Simulation summary

Calculations on SrSnO2Br2 in #99 with r²SCAN+rVV10 yield a calculated band gap of 0.17 eV.
Calculations on Cr7Ru in #139 with DFT-r2SCAN (remark: doubtful) yield a volume of 13.1 Å³ per atom.
With DFT-r2SCAN, we obtain for HfZr2VN4 in #5 (spin-polarized, FM) a lattice constant a of 6.417 Å, a lattice constant b of 12.64 Å, a lattice constant c of 5.527 Å, a density of 8.506 g/cm³, a mean distance to the nearest neighbour of 2.222 Å and a β of the conventional cell of 125.4 °.
With DFT-r2SCAN, we obtain for Cu3AgSn5 in #119 a volume of 21.1 Å³ per atom.
Calculations on ordered Ba0.5Ca0.5ZnSn in #44 with DFT-PBEsol yield a volume of 27.5 Å³ per atom.
Calculations on Pd3Ni3Ag2AuIn6 in #146 with PET-OMat-S (machine-learned potential) yield an energy of formation of -0.23 eV per atom.
Calculations on ordered Ni3Si0.5Ge0.5 in #123 (under uniaxial strain of +1% in the [100] direction) with DFT-PBEsol yield an energy relative to the unstrained cell of 0.727 meV/atom and a uniaxial stress, positive in tension of 2.403 GPa.
With DFT-r2SCAN, we obtain for Cu7S5SeTe in #160 (under 9 GPa pressure) a volume of 17.0 Å³ per atom.
With DFT-r2SCAN, we obtain for Ba2PdS in #166 a calculated smallest direct gap of 1.076 eV.
With DFT-r2SCAN, we obtain for ordered Sn2.5Si1.5Pb in #44 (-0.5% equibiaxial strain in (001)) a longest distance from Sn to its first shell of neighbours of 2.872 Å.
Calculations on HfSnS4 in #12 with DFT (LDA) yield a volume of 21.0 Å³ per atom.
Calculations on CuOCl in Pna21 with SevenNet-l3i5+D3(BJ) (machine-learned potential) yield a volume of 17.0 Å³ per atom.
Calculations on ordered Na3OCl0.5Br0.5 in #65 with MACE-MPA-0 (machine-learned potential) (remark: doubtful) yield an energy of formation of -1.52 eV per atom.
Calculations on Cd2Mg4Se3Te3 in #156 with DFT-PBEsol yield an energy of formation of -0.81 eV per atom.
Calculations on Ga3Al3P4N2 in P3m1 (-2.4% biaxial strain in the (11-20) plane) with DFT-r2SCAN yield a volume of 16.4 Å³ per atom.
With LC-ωPBE, we obtain for GaNbO4 in #2 a calculated band gap of 10.63 eV.
With DFT (LDA), we obtain for VO2 in #42 (remark: doubtful: the cell isn't fully relaxed) a density of states within about 0.2 eV of the Fermi level of 0.716 states/eV per atom, a mean Fermi velocity of 1.777 10⁵ m/s, a spin polarisation near the Fermi level of -35.86 % and a largest spin moment on one atom of 0.378 μB.
Calculations on Y2AsSb in P4/mmm with MS-B86bl yield a calculated band gap of 0.00 eV.
In experiments on unstrained AgGaTe2 (I-42d), the volume is 29.51 Å³/atom (diffraction). With DFT-r2SCAN, we obtain for AgGaTe2 in #38 (under uniaxial strain of -2.4% in the [010] direction) a volume of 30.9 Å³ per atom.
Calculations on Si2H2Cl4 in #14 (keeping the Ge2H2Cl4 lattice) with GW (G0W0 from r²SCAN) yield a calculated smallest direct gap of 7.377 eV.
With PBEsol+DMFT, we obtain for LaNiPtSn2 in #129 a largest lasting moment of a d shell in the paramagnet of 0.043 μB, a largest instantaneous moment of a d shell of 0.950 μB and a mass enhancement of the quasiparticles of 1.064.
Calculations on LaNiBi2 in #129 (keeping the LaNiSb2 lattice) with DFT-r2SCAN yield a calculated band gap of 0.00 eV.
With DD-RSH-CAM, we obtain for HgTlN3O6 in #146 a calculated band gap of 4.32 eV.
Calculations on Mg3RuPd2Sn3 in #189 with PET-OMAD-S (machine-learned potential) yield a lowest optical phonon at the zone centre (negative if imaginary) of 93.88 cm⁻¹.